Computed values

When a neutral Se vacancy (VSe) (site 1 of 4) in orthorhombic NbW3Se8 [Pmm2, no. 25] (24-atom cell) is calculated with r²SCAN+rVV10, the density of states within about 0.4 eV of the Fermi energy is 0.284 states/eV per atom. When hexagonal AlBNP [P-6m2, no. 187] is calculated with r²SCAN+rVV10, the calculated max. energy gap near E_F is 0.280 eV and the calculated gap between the highest occupied and lowest unoccupied levels is 0.280 eV. When monoclinic ZrO2 is calculated with PBEsol, the closest atom–atom distance is 2.052 Å. We ran r2SCAN on Sc8AlGaN10 [R-3m] and found that its electron band mass is 0.32 m₀. We ran PBEsol on orthorhombic K2PdBrCl3 [Amm2, no. 38] and found that its average distance from Cl to the nearest atom is 2.298 Å. We ran PET-OMat-S (machine-learned potential) on monoclinic ordered Pb2SnS2Te0.5Se0.5 [C2, no. 5] (remark: doubtful: the cell and its end members may not have kept one structure) and found that its mixing energy relative to Pb2SnS2Se and Pb2SnS2Te in the Imm2 structure is 0.598 meV per atom. When hexagonal LiBaBi(10-10) [P-62m, no. 189] (14.5 Å film) is calculated with PET-OMat-S+D3(BJ) (machine-learned potential), the surface energy is 0.65 J/m². We ran r²SCAN+D4 on a neutral Li interstitial defect (Li_i) in monoclinic Ga2AlInAs2BiSb [Pm, no. 6] (32-atom cell, from the pure elements) (remark: doubtful) and found that its formation enthalpy is -0.14 eV. When trigonal Nb3W2C2N3 [P3m1, no. 156] is calculated with PBE, the heat of formation is -0.70 eV atom⁻¹. When Br at the Te position (BrTe) (site 3 of 3) in triclinic ordered Sb2S1.5Te1.5 [P1, no. 1] (1 in 9) is calculated with PET-OMat-S (machine-learned potential) (remark: doubtful: it includes the strain energy of another functional's geometry), the energy of substitution is -0.57 eV. When a two-dimensional crystal of hexagonal SnO2 [P6_3mc, no. 186] (2 layers) is calculated with LDA (remark: doubtful), the E_vac − E_VBM is 8.83 eV. Measurements on SnO2 (rutile, P42/mnm) find an ionisation energy of 8.5 eV. When Sb at the Sn position (SbSn) in rhombohedral SnCoO2 [R-3m, no. 166] (1 in 7) is calculated with PET-OMAD-S (machine-learned potential), the energy of substitution is 0.49 eV. When B20 MnGe(001) (9.5 Å film) is calculated with PBE, the average nearest-neighbour interatomic distance is 2.455 Å, the separation of the film's two opposite outermost atomic planes is 8.171 Å and the closest atom–atom distance is 2.420 Å. When monoclinic ordered Zr0.25Ti0.75Ga0.25Al0.75 [Pm, no. 6] is calculated with PBE, the heat of formation is -0.42 eV atom⁻¹. When a neutral Ge antisite on the W site (GeW) in tetragonal W2Ge3 [I4/mmm, no. 139] (25-atom cell, Ge-rich) is calculated with PET-OMAD-S (machine-learned potential), the formation enthalpy is 1.50 eV. We ran r2SCAN on hexagonal ordered Ta0.5Nb0.5C(11-20) [P-6m2, no. 187] (3.7 Å film) and found that its surface energy is 2.28 J/m². When orthorhombic TaRe(100) [Cmmm, no. 65] (11.0 Å film) is calculated with PBEsol (remark: doubtful: it includes the strain energy of another functional's geometry), the surface energy is 3.77 J/m². We ran PBEsol on Mn substituting for Ni in B33 ZrNi [Cmcm] (8.33% Mn) and found that its density of states within about 0.4 eV of the Fermi energy is 0.826 states/eV per atom. When PrH3O3 [P63/m] is calculated with HSE06, the calculated electronic band gap is 4.57 eV. We ran PBE+D4 on monoclinic LiAsSe2(110) [C2/m, no. 12] (10.8 Å film) (remark: doubtful: it includes the strain energy of another functional's geometry) and found that its surface energy is 0.28 J/m². We ran MACE-MPA-0 (machine-learned potential) on a neutral Cu vacancy (VCu) (site 1 of 2) in monoclinic PdCu2O4 [C2/c, no. 15] (28-atom cell, from the pure elements) and found that its formation enthalpy is 1.74 eV. We ran PBEsol on chalcopyrite AgInS2 [I-42d, no. 122] and found that its mean atomic volume is 23.8 Å³ per atom. In experiments on it, the volume is 24.16 Å³/atom (diffraction). When Hf at the Zr position (HfZr) in tetragonal ZrNbO4 [P-4m2, no. 115] (1 in 4) is calculated with PBE (remark: doubtful), the density of states within about 0.4 eV of the Fermi energy is 0.512 states/eV per atom. We ran MS2 on hexagonal MgY [P-6m2, no. 187] and found that its density of states within about 0.4 eV of the Fermi energy is 1.121 states/eV per atom. When orthorhombic Ta3CN2 [Ama2, no. 40] is calculated with PBEsol, the mean atomic volume is 11.5 Å³ per atom. When tetragonal Ti3CN2(001) [I4/mmm, no. 139] (6.4 Å film) is calculated with PBEsol, the E_vac − E_F is 2.98 eV. When orthorhombic ordered NbAs0.5P0.5(100) [Imm2, no. 44] (8.4 Å film) is calculated with PBE, the E_vac − E_F is 4.57 eV. When monoclinic Ge3STe2 [Cm, no. 8] is calculated with PBEsol, the mean atomic volume is 23.7 Å³ per atom. We ran LDA+SOC on a two-dimensional crystal of 3R-WS2 [R3m, no. 160] (3 layers) (remark: doubtful) and found that its E_vac − E_VBM is 5.24 eV. As measured, WS2 (R3m) has an ionisation energy of 5.74 eV (film, 1 layer). When P at the C position (PC) in monoclinic TaNbC [C2/m, no. 12] (under +1.5% of biaxial strain in the (11-20) plane, 1 in 8) is calculated with PBEsol, the calculated gap between the highest occupied and lowest unoccupied levels is 0.000 eV. When Sn2SiGeO8 [Pmmm] is calculated with r2SCAN, the calculated electronic band gap is 1.85 eV. We ran PBEsol on Sb at the Sn position (SbSn) in Hf2CSn MAX phase (1 in 8) and found that its density of states within about 0.4 eV of the Fermi energy is 0.351 states/eV per atom.